DFT results

| compound | symmetry | measured | theory | result |
|---|---|---|---|---|
| VHSe2 | R3m | - | r²SCAN+rVV10 | energy offset between the first and second valence bands 0.49 eV |
| FePd3 | Imm2 | - | DFT (r2SCAN) | small-sphere absorption in water over the 400–700 nm range 14 μm²/μm³; small-sphere absorption in water over the 700–1350 nm range 4.1 μm²/μm³ |
| orthorhombic calcium nickel phosphide Ca3Ni2P3 | Cmcm | - | DFT (r2SCAN) | Ca 3d partial density of states at the Fermi level per eV per Ca atom 0.21; Ni 3d partial density of states at the Fermi level per eV per Ni atom 0.68; P 3p partial density of states at the Fermi level per eV per P atom 0.44 |
| BeSb2 | C2/c | - | r²SCAN+rVV10 | stiffness coefficient c46 -0.1 GPa |
| cubic indium telluride In3Te4 | P-43m | - | r²SCAN+rVV10 | small-sphere absorption in water over the 400–700 nm range 5.8 μm²/μm³; small-sphere absorption in water over the 700–1350 nm range 8.3 μm²/μm³ |
| Rh2PdSn4 | C2/m | - | DFT (r2SCAN) | average volume per atom 20.4 Å³/atom |
| tetragonal lithium neptunium plutonium fluoride Li2NpPuF8 | I-4 | - | r²SCAN+U | calculated energy band gap 1.56 eV |
| trigonal strontium cerium indium chloride SrCeInCl6 | P-31c | - | r²SCAN+U | number of electrons in occupied 3p states per Cl atom 5.5; Cl 3p-band center vs. VBM (occupied states) -2.99 eV |
| monoclinic lanthanum tungsten oxide La3WO7 | P2_1/m | - | hybrid DFT (HSE06) | magnitude of the largest W magnetic moment within atomic spheres 0.38 Bohr magnetons |
| NbVP | P-62m | - | DFT (r2SCAN) | Nb 4d partial density of states at the Fermi level per eV per Nb atom 0.29; V 3d partial density of states at the Fermi level per eV per V atom 0.73; P 3p partial density of states at the Fermi level per eV per P atom 0.058 |
| tetragonal cerium silver germanide CeAg2Ge2 | I4/mmm | - | DFT (r2SCAN) | electric field gradient (EFG) V_zz at silver nuclei -3.48 ×10²¹ V/m²; asymmetry parameter η of the Ag EFG tensor 0.00; electric field gradient (EFG) V_zz at germanium nuclei 6.38 ×10²¹ V/m²; asymmetry parameter η of the Ge EFG tensor 0.00; absolute value of eQV_zz/h at the germanium nucleus 30.2 MHz; highest pure quadrupole resonance frequency of germanium 5.04 MHz |
| triclinic C22H26Br2CuN2O4 | P-1 | - | hybrid DFT (HSE06) | magnitude of the largest Cu magnetic moment within atomic spheres 0.71 Bohr magnetons |
| monoclinic intermetallic Cr4Rh2Ir3 | C2/m | - | DFT (r2SCAN) | number of electrons in occupied 3d states per Cr atom 4.9; E_F-referenced center of mass of the occupied Cr 3d partial DOS -2.05 eV; number of electrons in occupied 4d states per Rh atom 8.2; E_F-referenced center of mass of the occupied Rh 4d partial DOS -3.02 eV; number of electrons in occupied 5d states per Ir atom 7.9; E_F-referenced center of mass of the occupied Ir 5d partial DOS -3.35 eV |
| triclinic Y2SiO4(CO3) | P-1 | volume 11.40 Å³/atom (diffraction) | DFT (r2SCAN) | average volume per atom 11.4 Å³/atom |
| tetragonal intermetallic CrMnCo2 | P4/mmm | - | DFT (r2SCAN) | mean Bader basin volume V_Bader of Cr 10.3 Å³; mean Bader basin volume V_Bader of Mn 10.5 Å³; mean Bader basin volume V_Bader of Co 12.5 Å³ |
| half-Heusler MgCuSn | - | - | DFT (r2SCAN) | shear modulus G 39.3 GPa; elastic modulus 100 GPa; Poisson ratio 0.27; theoretical density 5.82 g/cm³; bulk modulus 73.5 GPa; universal anisotropy index A^U 0.01 |